{"compound": "rock-salt MgSe", "space_group": "Fm3̄m", "method": "GGA-PBEsol", "formation energy [eV per atom]": -1.26, "experiment": "formation enthalpy -293 kJ/mol, or -1.52 eV/atom (powder, tabulated experimental enthalpy)"}
{"compound": "InTe-I", "system": "Al_In (4-fold site), doped with 25% aluminum", "method": "GGA-PBEsol", "theoretical electronic gap between occupied and empty levels [eV]": 0.000}
{"compound": "WVS4", "space_group": "Amm2", "system": "neutral V-on-W antisite, under -3% of biaxial strain in the (10-10) plane, 24-atom cell, from the pure elements", "method": "LDA", "remark": "doubtful: it includes the strain energy of another functional's geometry", "formation energy E_f [eV]": -0.16}
{"compound": "NbWO4", "space_group": "P-421m", "system": "(100) surface, 4.9 Å film", "method": "GGA-PBEsol", "mean nearest-neighbor separation [angstrom]": 1.914, "slab thickness d between the centres of the outermost atoms [angstrom]": 5.130, "shortest nearest-neighbor distance [angstrom]": 1.869}
{"compound": "CuAl2-type FeSn₂", "system": "(101)-oriented surface, 6.1 Å slab", "method": "LDA", "remark": "not the ground state", "density of states N(E) averaged over approximately E_F ± 0.2 eV [states/eV per atom]": 0.860, "electron spin polarization in an energy window around E_F [%]": -34.29, "highest spin moment of any atom [μ_B]": 1.933}
{"compound": "MgCd₃I₈ (magnesium cadmium iodide)", "system": "two-dimensional structure", "method": "GGA-PBE", "formation energy [eV per atom]": -0.83}
{"compound": "Zr₂N₂ClBr", "space_group": "R3m", "method": "PBE+D3(BJ)", "a [angstrom]": 3.619, "lattice parameter c [angstrom]": 28.36, "calculated density [g cm⁻³]": 5.047, "mean nearest-neighbor separation [angstrom]": 2.362, "average spacing between adjacent layers [angstrom]": 9.454}
{"compound": "AlGaAs₂ (aluminum gallium arsenide)", "space_group": "Cm", "system": "(010)-oriented surface, 6.0 Å slab", "method": "HSE06@PBE", "theoretical bandgap energy [eV]": 1.53}
{"compound": "CuAl2-type Ta2Ni", "space_group": "I4/mcm", "system": "Co substituting for Ni, 6.25% Co", "method": "GGA-PBEsol", "density of states N(E) averaged over approximately E_F ± 0.4 eV [states/eV per atom]": 0.907}
{"compound": "ullmannite-type PdSbS", "system": "(001)-oriented surface, 6.3 Å slab", "method": "GGA-PBE", "density of states N(E) averaged over approximately E_F ± 0.2 eV [states/eV per atom]": 0.504}
{"compound": "SiO₂", "space_group": "I4₁/amd", "method": "rigid-ion Morse (force field)", "remark": "doubtful: it relaxed to a cell whose proportions differ from the given one's by over 8%", "average volume per atom [Å³ per atom]": 9.0, "experiment": "SiO2 (P3221): volume 13.03 Å³/atom (diffraction)"}
{"compound": "CoNiGe2", "space_group": "Pmc21", "system": "(010) surface, 17.8 Å film", "method": "GGA-PBE", "mean nearest-neighbor separation [angstrom]": 2.335, "slab thickness d between the centres of the outermost atoms [angstrom]": 16.42, "shortest nearest-neighbor distance [angstrom]": 2.295}
{"compound": "GeSiN₂O", "space_group": "P2₁", "system": "(001)-oriented surface, 9.6 Å slab", "method": "GGA-PBEsol", "IP [eV]": 6.52}
{"compound": "Al2BAs3", "space_group": "P3m1", "system": "(11-20) surface, 3.8 Å film", "method": "GGA-PBEsol", "γ_surf [J m-2]": 0.53}
{"compound": "K₄ZnPAs", "space_group": "R3m", "method": "PW91", "m_e* [m₀]": 0.25}
{"compound": "HfTi4N5", "space_group": "Immm", "system": "(001) surface, 15.1 Å film", "method": "PET-MAD-S 1.6 (machine-learned potential)", "γ_surf [J m-2]": 3.03}